crystal; space group; case; method; remark; computed band gap E_g [eV]; experimental value
Zn2STe; P3m1; -3% biaxial strain in the (0001) plane; HSE06@PBE; -; 1.0; unstrained ZnS0.5Te0.5 (alloy): band gap 2.36 eV
ZnTe; F-43m; -3.6% biaxial strain in the (001) plane, other dimensions held; revPBE+D3(BJ); -; 1.7; unstrained ZnTe (sphalerite, F-43m): band gap 2.25 eV (at Γ)
Nb2CSn MAX phase; -; -; GGA-PBE; -; 0.0; band gap 0 eV (a metal, no gap)
zinc blende ZnS; F-43m, #216; -; HSE06 hybrid DFT; -; 3.5; band gap 3.6 eV (sphalerite)
α-Sn; Fd-3m, #227; +3% biaxial strain in the (001) plane; PBE+SOC; -; 0.0; unstrained Sn (α (gray tin), Fd-3m): band gap 0.0 eV (zero-gap)
xenotime YPO4; I41/amd; -; mBJ; -; 7.5; optical gap 8.55 eV (powder, 7 K, exciton peak in VUV luminescence excitation spectrum)
rock-salt NaCl; Fm-3m; -; LDA (VWN); -; 4.8; band gap 8.6 eV (NaCl structure)
GaAl2N3; I-4m2; -; HSE06@PBE; -; 4.5; GaAl2N3 (alloy, P63mc): band gap 4.87 eV (film, optical transmittance and reflectance)
O1 Se3 Sr4; Pm-3m, #221; -; HSE06@PBE; -; 3.3; -
D022 TiAl3; -; at 6 GPa; GGA-PBE; -; 0.0; TiAl3 (phase not stated) at ambient pressure: band gap 0 eV (metallic, no gap)
O1 Zn1; F-43m, #216; -1% biaxial strain in the (111) plane; HSE06@PBE; -; 2.5; unstrained O1 Zn1 (zinc blende, F-43m): band gap 3.27 eV
Al3 N1 P2; Imm2, #44; -; SCAN; -; 0.7; -
antifluorite K2S; -; -; HSE06@PBE; -; 3.4; -
AuIn2; Fm-3m; +3% biaxial strain in the (111) plane; GGA-PBE; -; 0.0; unstrained AuIn2 (Fm-3m): band gap 0 eV (a metal, no gap)
C2 Si1 Ti1; P-4m2, #115; -; GW (G₀W₀@PBEsol); -; 1.1; -
F1 Li1; Fm-3m, #225; at 3 GPa; HSE06 hybrid DFT; -; 12.0; F1 Li1 (NaCl structure, Fm-3m) at ambient pressure: band gap 13.6 eV
ordered Cd0.5Zn0.5Se; R3m, #160; -; GGA-PBEsol; -; 0.6; Cd0.5Zn0.5Se (alloy, F-43m): band gap 2.1 eV (experimental value quoted from Adachi's 2009 compilation)
hexagonal InN; -; +4.5% biaxial strain in the (0001) plane; r2SCAN0; doubtful: the step to a band edge, which was taken from another method's bands, may not hold here; 1.3; unstrained InN (wurtzite, P63mc): band gap 0.69 eV (298 K)
Al1 N2 Y1; P3m1, #156; +1.5% biaxial strain in the (0001) plane; GW (G₀W₀@PBE); -; 2.7; -
Mo1 Nb1 Ta1; I4mm, #107; on the lattice of NbWMo; GGA-PBE; -; 0.0; -
B1 LaTe; -; -4.5% biaxial strain in the (111) plane; DFT-LDA; -; 0.0; unstrained LaTe (NaCl type, Fm-3m): band gap 0 eV (a metal, no gap)
Be1 Se2 Zn1; R3m, #160; -; GGA-PBE; -; 2.4; -
ordered Ba0.5Sr0.5; P4/mmm, #123; -; r2SCAN meta-GGA; -; 0.0; -
cubic InP; F-43m, #216; -; PBE+D3(BJ); -; 0.7; band gap 1.34 eV (zincblende, 300 K, direct)
antifluorite Li2Te; -; +2.4% uniaxial strain along [111]; GW (G₀W₀@PBE); -; 3.6; -
diamond cubic Si; Fd-3m, #227; -; rSCAN; -; 0.7; band gap 1.1 eV (diamond cubic)
B1 SrSe; -; -1.6% uniaxial strain along [110]; GW (G₀W₀@PBE); -; 3.4; unstrained SrSe (NaCl type, Fm-3m): optical gap 3.73 eV (300 K, absorption edge)
α-Mg3Sb2; -; at 3 GPa; HSE06@PBE; -; 0.6; Mg3Sb2 (α, P-3m1) at ambient pressure: band gap 0.82 eV (298 K)
cubic CaF2; -; +1% biaxial strain in the (111) plane; PBE+D3; -; 7.1; unstrained CaF2 (Fm-3m): band gap 12.6 eV
F1 Rb1; Fm-3m, #225; on the lattice of CsF; HSE06@PBE; -; 7.1; unstrained F1 Rb1 (Fm-3m): band gap 10.3 eV
hcp Ru; P63/mmc; at 9 GPa; GGA-PBEsol; -; 0.0; Ru (hexagonal, P63/mmc) at ambient pressure: band gap 0 eV (a metal, no gap)
C1 Li1; Immm, #71; at 8 GPa; GW (G₀W₀@PBEsol); -; 5.1; -